1. Cu3 Nb1 S1 Te3 (R3m, #160): r2SCAN and r2SCAN+rVV10 refractive indices for light polarised (across c) 3.005, refractive indices for light polarised (along c) 2.840
2. Ga1 In1 S2 Se2 Zn1 (C2, #5): r2SCAN meta-GGA refractive indices for light polarised (at θ = 85° from z and φ = 180° from x) 2.436, refractive indices for light polarised (along b) 2.455, refractive indices for light polarised (at θ = 5° from z and φ = 0° from x) 2.473
3. In1 Mg2 N4 Ta1 (I-42m, #121): r2SCAN meta-GGA refractive indices for light polarised (across c) 2.358, refractive indices for light polarised (along c) 2.175
4. AsPS3 (Ima2): r2SCAN meta-GGA refractive indices for light polarised (along a) 2.543, refractive indices for light polarised (along b) 2.065, refractive indices for light polarised (along c) 2.005
5. Al2 As3 Ga1 (Cc, #9): r2SCAN meta-GGA refractive indices for light polarised (along b) 3.024, refractive indices for light polarised (at θ = 74° from z and φ = 180° from x) 3.024, refractive indices for light polarised (at θ = 16° from z and φ = 0° from x) 3.026
6. Cd2 S1 Se1 (P3m1, #156): r2SCAN and r2SCAN+rVV10 refractive indices for light polarised (across c) 2.423, refractive indices for light polarised (along c) 2.434 [experiment: Cd2 S1 Se1 (alloy, P63mc): refractive index 2.35 (film, transmission)]
7. Ga1 Hf1 O6 Sb1 (P42nm, #102): r2SCAN meta-GGA refractive indices for light polarised (across c) 2.001, refractive indices for light polarised (along c) 2.113
8. Au2 Ba1 Ge1 S2 Se2 (C2, #5): r2SCAN meta-GGA refractive indices for light polarised (at θ = 52° from z and φ = 0° from x) 2.467, refractive indices for light polarised (along b) 2.574, refractive indices for light polarised (along c) 2.779
9. F7 Ge1 In1 (P21, #4): r2SCAN meta-GGA refractive indices for light polarised (at θ = 83° from z and φ = 0° from x) 1.513, refractive indices for light polarised (at θ = 7° from z and φ = 180° from x) 1.519, refractive indices for light polarised (along b) 1.523
10. Mg2 Se1 Te1 (Cm, #8): r2SCAN meta-GGA refractive indices for light polarised (at θ = 36° from z and φ = 180° from x) 2.161, refractive indices for light polarised (along b) 2.162, refractive indices for light polarised (at θ = 54° from z and φ = 0° from x) 2.163
11. Mo2 S1 Se3 (P3m1, #156): r2SCAN and r2SCAN+rVV10 refractive indices for light polarised (across c) 3.971, refractive indices for light polarised (along c) 2.561
12. Ag1 In1 Mg2 Se4 (I-42m, #121): r2SCAN meta-GGA refractive indices for light polarised (across c) 2.376, refractive indices for light polarised (along c) 2.344
13. Al2 As1 Sb1 (I-42d, #122): r2SCAN meta-GGA refractive indices for light polarised (across c) 3.060, refractive indices for light polarised (along c) 3.060
14. Ba1 Ge1 Se4 Zn1 (Ama2, #40): r2SCAN meta-GGA refractive indices for light polarised (along a) 2.289, refractive indices for light polarised (along b) 2.291, refractive indices for light polarised (along c) 2.545
15. SnSe2 (stannic selenide) (I-42d, #122): r2SCAN and r2SCAN+rVV10 refractive indices for light polarised (across c) 2.594, refractive indices for light polarised (along c) 2.731 [experiment: SnSe2 (P-3m1): refractive index 3.26 (in the basal plane), refractive index 2.88 (along c)]
16. Au2 S3 Sn1 (Cmc21, #36): r2SCAN meta-GGA refractive indices for light polarised (along a) 2.326, refractive indices for light polarised (along b) 2.691, refractive indices for light polarised (along c) 2.682
17. MgZnS2 (I-42d): r2SCAN meta-GGA refractive indices for light polarised (across c) 2.118, refractive indices for light polarised (along c) 2.133
18. B3 F3 Li2 O4 (P212121, #19): r2SCAN meta-GGA refractive indices for light polarised (along a) 1.373, refractive indices for light polarised (along b) 1.450, refractive indices for light polarised (along c) 1.436
19. Al1 F6 In1 Sr1 (P312, #149): r2SCAN meta-GGA refractive indices for light polarised (across c) 1.529, refractive indices for light polarised (along c) 1.511
20. SrCl2·6H2O (P321, #150): r2SCAN meta-GGA refractive indices for light polarised (across c) 1.557, refractive indices for light polarised (along c) 1.507 [experiment: refractive index 1.536 (trigonal, at 589 nm, in the basal plane), refractive index 1.4856 (trigonal, at 589 nm, along c)]
21. Al3 As1 Te3 (Cm, #8): r2SCAN and r2SCAN+rVV10 refractive indices for light polarised (along b) 2.759, refractive indices for light polarised (at θ = 12° from z and φ = 0° from x) 2.789, refractive indices for light polarised (at θ = 78° from z and φ = 180° from x) 2.812
22. MgS (magnesium monosulfide) (R3m, #160): r2SCAN meta-GGA refractive indices for light polarised (across c) 1.936, refractive indices for light polarised (along c) 1.946 [experiment: MgS (Fm-3m): refractive index 2.271 (at 589 nm, 298 K)]
23. Sr6Ta2O11 (P1): r2SCAN meta-GGA refractive indices for light polarised (at θ = 85° from z and φ = −38° from x) 1.891, refractive indices for light polarised (at θ = 78° from z and φ = 53° from x) 1.908, refractive indices for light polarised (at θ = 13° from z and φ = −151° from x) 1.912
24. RbBe2(BO3)F2 (rubidium beryllium borate fluoride) (R32, #155): r2SCAN meta-GGA refractive indices for light polarised (across c) 1.494, refractive indices for light polarised (along c) 1.422